DFT results

Calculations on AsGaSSe3 (P1) with GW (G0W0@r²SCAN) yield a calculated min. direct gap of 2.320 eV.
With PBEsol, we obtain for Nb2Si2W (P4/mbm) a bulk modulus of 227 GPa.
With r²SCAN+rVV10, we obtain for Ga2Hg2Sr (I4/mmm) an E_f of -0.37 eV/atom.
With r²SCAN, we obtain for SrCaGe2Se4 (P2/m) (+2.4% biaxial strain in the (001) plane) a lowest zone-center optical phonon frequency (negative if imaginary) of -76.42 cm⁻¹, an average electronic part of the relative permittivity of 9.255 and a directionally averaged long-wavelength refractive index of 3.042.
With rVV10, we obtain for 1T-TaSe2 (P-3m1) (remark: without LO-TO splitting) a highest Γ-point phonon frequency of 250 cm⁻¹.
With HSE06, we obtain for AlIn4N3P2 (Imm2) (remark: doubtful: it includes the strain energy of another functional's geometry) an energy of mixing ΔE_mix (reference states: In4AlP5 and In4AlN5, both in space group Imm2) of 165.0 meV per atom.
Calculations on AgGe2Li3O6 (P2_1) with PBEsol yield an electron effective mass of 0.46 mₑ.
With optB88-vdW, we obtain for RuTi3 (Cmcm) a density of states N(E) averaged over approximately EF ± 0.2 eV of 1.032 states/eV per atom.
With vdW-DF2, we obtain for AgTe2Y (R3m) (remark: without LO-TO splitting) a highest Γ-point phonon frequency of 194 cm⁻¹.
Calculations on Cs4I5Tl (I4) with r²SCAN (remark: doubtful) yield a hole effective mass (harmonic mean over directions) of 2.571 mₑ.
With LDA, we obtain for Cd2O6PY (R-3) an E_f of -2.36 eV/atom.
Calculations on MgScPtAu (F-43m) with LDA yield a volume per atom of 16.6 Å^3/atom.
With HSE06+D3(BJ), we obtain for BaBi2O4 (C2/m) (at 1.5 gigapascals) a volume per atom of 17.5 Å^3/atom.
With HSE06, we obtain for OTi3 (R-3c) a density of states N(E) averaged over approximately EF ± 0.4 eV of 0.397 states/eV per atom and a highest phonon frequency at q = 0 for the cell used in the calculation of 543.9 cm⁻¹.
Calculations on F8MoOW (Cm) with rVV10 yield a volume per atom of 15.4 Å^3/atom.
With SCAN+rVV10, we obtain for Li2NbSe6Ta (R3) (remark: doubtful: the cell isn't fully relaxed) an electron effective mass of 0.54 mₑ.
As measured, unstrained CaTe (Fm-3m) has a volume of 31.93 Å³/atom (diffraction). With r²SCAN, we obtain for rocksalt calcium telluride (+1.5% (110) biaxial strain) a volume per atom of 33.3 Å^3/atom.
Calculations on GeSb2SiTi2 (P-4m2) with WC yield a volume per atom of 18.3 Å^3/atom.
With r²SCAN, we obtain for AlCu6Rh (P4/mmm) an E_f of -0.10 eV/atom.
Calculations on Bi2O6Sr (P-31m) (+3% (10-10) biaxial strain) with PBEsol yield a lowest zone-center optical phonon frequency (negative if imaginary) of 83.23 cm⁻¹.
Calculations on 2H-copper aluminum oxide (+1% (11-20) biaxial strain) with HSE06 yield a calculated min. direct gap of 3.947 eV.
Calculations on P4Ta2VW (P-6m2) with vdW-DF2 yield an E_f of -0.53 eV/atom.
Calculations on Ra2LaSbO6 (R-3) (on the lattice of Ra2LaBiO6) with HSE06 yield a calculated min. direct gap of 5.058 eV.
With r²SCAN, we obtain for AsBaGaRh2 (I4mm) (-0.5% (100) biaxial strain) (remark: without LO-TO splitting) a highest Γ-point phonon frequency of 263 cm⁻¹.
With r²SCAN, we obtain for Sc3Sb2Se (Immm) (-3.6% uniaxial strain along [100]) an a-axis lattice constant of 3.903 Å, a b-axis lattice constant of 5.786 Å, a unit-cell edge length c of 12.42 Å, a crystallographic density Dx of 5.415 g/cm^3, a mean nearest-neighbour distance of 2.821 Å and a min. Se–1NN distance of 2.771 Å.
With mBEEF, we obtain for As2NaO7Y (C2) an E_f of -2.27 eV/atom.
Measurements on unstrained OsB2 (Pmmn) find a volume of 9.14 Å³/atom (diffraction). With rMS-RPBEl, we obtain for orthorhombic osmium diboride (+1% (001) biaxial strain) a volume per atom of 9.3 Å^3/atom.
With r²SCAN+D3(BJ), we obtain for AtCl3 (Cmc21) (+1.8% shear strain between [100] and [001]) an E(ε) − E(0) of 0.131 meV per atom and a shearing stress of 0.076 GPa.
Calculations on AgIrRu2 (Pmmm) with rSCAN (remark: doubtful: it includes the strain energy of another functional's geometry) yield an E_f of 0.38 eV/atom.
Calculations on As2Cu2Nb (P-3m1) with MACE-MPA-0 (machine-learned potential) yield a volume per atom of 16.4 Å^3/atom.
With r²SCAN, we obtain for Pb5SrTe6 (C2/m) an a-axis lattice constant of 8.050 Å, a b-axis lattice constant of 13.94 Å, a unit-cell edge length c of 8.048 Å, a crystallographic density Dx of 7.369 g/cm^3, a mean nearest-neighbour distance of 3.263 Å and a conventional unit-cell parameter β of 109.5 deg.
With PET-MAD-S 1.6 (machine-learned potential), we obtain for Cl4F4KRb3 (Amm2) a polycrystalline shear wave velocity of 1.671 km s⁻¹ and a Debye temperature ΘD from the average sound velocity of 193.6 K.